DFT results

At the PBE+D3 level, wolframite nickel tungstate shows a V/N of 10.6 A^3/atom. Measurements on it find a volume of 10.65 Å³/atom (diffraction).